Simulation summary

DD-r2SCANH with spin-orbit coupling run on CuRbTeS3 (space group Pmn21, no. 31) finished: calculated Eg = 2.23 eV; vs expt.: CuRbTeS3 (P21/c): band gap 1.95 eV
PBE0 run on bismuth orthoborate (space group P21/c, no. 14) finished: calculated Eg^dir = 5.38 eV, density = 6.70 g/cc, energy relative to competing phases = 6 meV per atom
r2SCAN run on TiCuTlS3 (space group Cmcm, no. 63) finished: calculated Eg = 0.00 eV
r2SCAN run on HgCu2SiS4 (space group I-4, no. 82), (211) surface (remark: perhaps lowered by a distortion) finished: surface energy σ = 0.48 J m-2
r2SCAN+U run on Al3FeO6 (space group R3, no. 146), temperature: 300 (remark: without scattering by spins) finished: phonon thermal conductivity κph in the direction where it is highest, from the Boltzmann equation with r2SCAN+U at 300 K = 18.92 W/(m K), directionally averaged isotopically pure lattice thermal conductivity κ_lat at 300 K from the Boltzmann transport equation with r²SCAN+U = 18.53 W/(m K), lattice thermal conductivity along the a axis at 300 K from the Boltzmann transport equation with r2SCAN+U = 18.26 W/(m K), r2SCAN+U phonon thermal conductivity in the b direction at 300 K from the Boltzmann transport equation = 18.26 W/(m K), κL along c at 300 K (r2SCAN+U, phonon BTE) = 18.92 W/(m K)
HSE06 run on Li2Ca2GaAlN4 (space group P21) finished: calculated Eg^dir = 4.00 eV, calculated band gap with SOC = 3.87 eV
r2SCAN run on IrPt (space group R-3m) finished: shear modulus of elasticity = 121 GPa, E = 323 GPa
phonons alone in PBEsol, at 300 K run on rock-salt samarium monobismuthide finished: electron mean free path at 300 K = 26.6 nm
r2SCAN+rVV10 run on Lu3As2Se (space group Immm, no. 71) finished: volume per atom = 22.3 Å^3/atom
r2SCAN run on Au4Pd3HgPo4Te6 (space group C2/m, no. 12) finished: net magnetization = 0.00 μB per atom
r2SCAN+rVV10 run on Se11S (space group C2, no. 5) finished: volume per atom = 26.6 Å^3/atom
HSE06 run on Sr5Sb2O2 (space group Ima2, no. 46) finished: hole Fermi surface complexity factor (HSE06) = 1.6, mh* in the lightest direction (HSE06) = 0.25 m0, maximum effective mass of holes over all directions with the HSE06 hybrid functional = 3.42 m0, min[E_VB1(k) − E_VB2(k)] for the top two valence bands near the VBM (HSE06) = 0.13 eV, assured HSE06 complexity factor for holes = 1.6, assured hole DOS mass mdh calculated with the HSE06 hybrid functional = 0.51 m0
r2SCAN+rVV10 run on IrTeSe (space group Pnma), (101) surface finished: surface energy σ = 0.81 J m-2
HSEsol run on Ga2CdHg3S2Cl6 (space group P-1, no. 2) finished: calculated Eg^dir = 3.23 eV, calculated band gap with SOC = 3.06 eV, density = 5.10 g/cc, energy relative to competing phases = 26 meV per atom
HSE06 with spin-orbit coupling where it matters, at 300 K run on Nb2LiKSe4 (space group P-3m1, no. 164) finished: density of states effective mass for electrons mde with the HSE06 hybrid functional = 2.75 m0
HSE06 run on AcGaO3 (space group R-3c) finished: calculated Eg = 4.86 eV
optB86b-vdW run on Ta2SnSe4 (space group R-3m, no. 166) finished: volume per atom = 22.6 Å^3/atom
r2SCAN+rVV10 run on Ti3KTe6 (space group P-31m, no. 162) finished: heat of formation = -0.92 eV/atom
r2SCAN run on InAuGeTe4 (space group I-4, no. 82) finished: density = 6.52 g/cc, energy relative to competing phases = 18 meV per atom, atomization energy per atom = 2.89 eV/atom
r2SCAN+U run on Ti4Cu3Li5O12 (space group C2/m, no. 12) finished: K0 = 115 GPa
r2SCAN run on HfLu2N3 (space group P-3m1, no. 164) finished: net magnetization = 0.00 μB per atom
r2SCAN run on Cu3NiTi (space group Cm, no. 8) finished: heat of formation = -0.18 eV/atom
r2SCAN run on Al5Mn3 (space group I4/mmm, no. 139) finished: calculated Eg = 0.00 eV
PBEsol run on TaB2 (space group R-3m) finished: volume per atom = 9.3 Å^3/atom; vs expt.: TaB2 (P6/mmm): volume 8.90 Å³/atom (diffraction)
r2SCAN run on AgAuZn2 (space group Fm-3m) finished: density = 11.66 g/cc, energy relative to competing phases = -5 meV per atom, atomization energy per atom = 2.47 eV/atom, D(EF) = 0.23 per eV per atom
r2SCAN run on HfLuB4 (space group P6/mmm, no. 191) finished: √⟨v_F²⟩ = 8.18 10⁵ m/s
r2SCAN run on GaIn4Ru20Sc15 (space group P1, no. 1) finished: volume per atom = 16.2 Å^3/atom
r2SCAN run on Co3Te4 (space group Fd-3m, no. 227) (remark: the magnetic order is undecided) finished: maximum local magnetic moment = 1.84 Bohr magnetons, μ0M = 0.00 T, absolute value of the spin polarization at EF = 0.00 %
AMSET (on HSE06's bands) run on In2AsP (space group P-4m2, no. 115), wavelength: 850, thickness: 1500, diameter: 30, bias: 3, gap: HSE06, bands: hse06 finished: μn (photodiode) = 4903.6 cm²/Vs, μp in the photodiode = 191.8 cm²/Vs
r2SCAN run on TcMo2 (space group P-3m1, no. 164) finished: net magnetization = 0.00 μB per atom
RPBE run on Zn3AgMg6 (space group P63mc, no. 186), compare: mixture finished: GGA-RPBE atomic volume = 20.65 Å^3/atom, RPBE formation energy = -0.085 eV/atom
r2SCAN+rVV10 run on BeNaSb (space group P63/mmc, no. 194) finished: calculated Eg = 1.21 eV